Simulation summary

Ca2PtAl3 (P63/mmc)
functional: DFT (PBEsol)
density of states within about 0.4 eV of the Fermi energy: 0.369 states/eV per atom

SnHfSi2O7 (C2)
functional: evGW0@r2SCAN
calculated largest energy gap near the Fermi level: 4.891 eV
calculated energy of the lowest unoccupied state relative to the highest occupied state: 4.891 eV

SrZnOTe(11-20) surface (P6_3mc, hexagonal), 6.2 Å film
functional: r2SCAN+D4
EA: 2.07 eV

SiP (Pnnm, orthorhombic)
functional: DFT (PBEsol)
median energy of optical excitations: 3.459 eV

Ca3Ni2Sn4 (C2/m)
functional: DFT (PBEsol)
density of states within about 0.2 eV of the Fermi energy: 0.552 states/eV per atom
Hill-averaged shear modulus G_H: 26.21 GPa
modulus of elasticity (Hill average): 68.50 GPa
Poisson's ratio ν_H in the Hill approximation: 0.307
polycrystalline P-wave velocity: 4.066 km/s
transverse sound velocity v_t of the polycrystalline aggregate: 2.147 km/s

Co2PdNi(11-20) surface (P-6m2, hexagonal), 5.1 Å film
functional: HISS
remark: doubtful: the cells may be in different spin or electronic states, so their differences needn't come from the stated change
magnetic moment: 1.30 μB per atom

TiV2C2 (Immm, orthorhombic)
functional: DFT (r2SCAN)
a-axis length: 2.997 Å
unit-cell edge length b: 4.007 Å
unit cell dimension c: 9.202 Å

Na2PuCl6 (C2/m, monoclinic)
functional: DFT (r2SCAN)
remark: doubtful: the run may have ended in a false, metastable or unconverged electronic or spin state
maximum local spin moment: 4.347 μ_B

IrRh8 (I4/mmm, tetragonal)
functional: hybrid DFT (HSE06)
remark: doubtful: it includes the strain energy of another functional's geometry
ΔE_f: -0.01 eV/atom

Na2MnNiO4 (P2/m, monoclinic), neutral Mn vacancy (V_Mn), 32-atom cell
functional: DFT (PBEsol)
density of states within about 0.4 eV of the Fermi energy: 0.270 states/eV per atom
spin polarisation in the vicinity of the Fermi level: 29.01 %
net magnetic moment of the simulation cell (spin only): 12.97 μ_B
maximum local spin moment: 2.695 μ_B

TiW3 (Fm-3m)
functional: DFT (r2SCAN)
density of states within about 0.4 eV of the Fermi energy: 0.802 states/eV per atom

Ba3NiO4 (R-3c, rhombohedral), Ge substitutional on Ni (Ge_Ni), 1 in 4
functional: DFT (PBEsol)
substitution energy E_sub: -1.62 eV

NiIn3 (P42/mnm), (100) surface, 10.1 Å film
functional: GAM
density of states within about 0.2 eV of the Fermi energy: 0.559 states/eV per atom

hexagonal Sb2Te (P-3m1), Sn substituting for Sb (site 1 of 3), 1 in 24
functional: DFT (LDA)
remark: doubtful: it includes the strain energy of another functional's geometry
substitution energy E_sub: 0.14 eV

La3ZnAl3Si2(10-10) surface (P-62m, hexagonal), 12.5 Å film
functional: DFT (PBEsol)
density of states within about 0.2 eV of the Fermi energy: 0.381 states/eV per atom

VRh2Ga (I4/mmm), (100) surface, 3.9 Å film
functional: hybrid DFT (HSE06)
workfunction: 4.60 eV

Sc2SbAsSTe5, two-dimensional crystal
functional: hybrid DFT (HSE06)
calculated band gap E_g: 0.78 eV

Sc6Ru5Sn(0 0 1) surface (Immm, orthorhombic), 6.8 Å film
functional: HSEsol
density of states within about 0.2 eV of the Fermi energy: 0.702 states/eV per atom

Sr3InO(11-20) surface (P6_3/mmc, hexagonal), 10.9 Å film
functional: WC
workfunction: 1.75 eV

Mg4Sn3 (Immm), (001) surface, 11.3 Å film
functional: DFT (r2SCAN)
surface energy γ: 0.73 J m-2

Fe2P (Pnma), (100) surface, 11.0 Å film
functional: DFT (PBEsol)
workfunction: 4.19 eV

MgLa3In12 (P4/mmm, tetragonal), Sr substitutional on La (Sr_La) (site 1 of 2), 1 in 6
functional: hybrid DFT (HSE06)
substitution energy E_sub: 1.14 eV

La2YGa6 (R-3m, rhombohedral)
functional: DFT (r2SCAN)
calculated band gap E_g: 0.00 eV

CdIn2O4 (I4_1/amd, tetragonal), Sr substitutional on Cd (Sr_Cd), 1 in 4
functional: DFT (PBEsol)
substitution energy E_sub: -3.51 eV

Ni(0001) surface (R-3m, rhombohedral), 12.0 Å film
functional: hybrid DFT (HSE06)
calculated band gap E_g: 0.00 eV
expt.: bulk Ni (Fm-3m): band gap = 0 eV (a metal, no gap)

NbPdCu4 (F-43m), neutral Cu vacancy, 24-atom cell
functional: DFT (PBEsol)
density of states within about 0.4 eV of the Fermi energy: 0.514 states/eV per atom

HfNi7As2 (I4/mmm), neutral Hf vacancy, 50-atom cell, from the pure elements
functional: optB86b-vdW
remark: doubtful: it includes the strain energy of another functional's geometry
formation energy E_f: 3.82 eV

Ti2NbC(1 1 0) surface (C2/m, monoclinic), 10.3 Å film
functional: rev-vdW-DF2
workfunction: 3.60 eV

MnGe2 (I4/mcm, tetragonal), Zn substitutional on Mn (Zn_Mn), 1 in 8
functional: DFT (r2SCAN)
remark: doubtful: the cells may differ in a second way, such as a distortion that only some of them made, so their differences needn't come from the stated change
a-axis length: 6.034 Å
unit cell dimension c: 5.056 Å
⟨d⟩ from the doped site to its 10 NNs: 2.698 Å
relative change in volume per atom: 2.574 %

Hf6TiC5N2 (Cm, monoclinic), neutral N vacancy (V_N) (next to 3 Hf and 3 Ti), 42-atom cell, from the pure elements
functional: r2SCAN+rVV10
remark: doubtful: it includes the strain energy of another functional's geometry
formation energy E_f: 3.04 eV

In4Bi3 (R-3)
functional: hybrid DFT (HSE06)
density of states within about 0.4 eV of the Fermi energy: 0.401 states/eV per atom

Hg10SSeTe8 (P1, triclinic), Bi substitutional on Te (Bi_Te) (site 7 of 8), 1 in 16
functional: PBE0
calculated energy of the lowest unoccupied state relative to the highest occupied state: 0.000 eV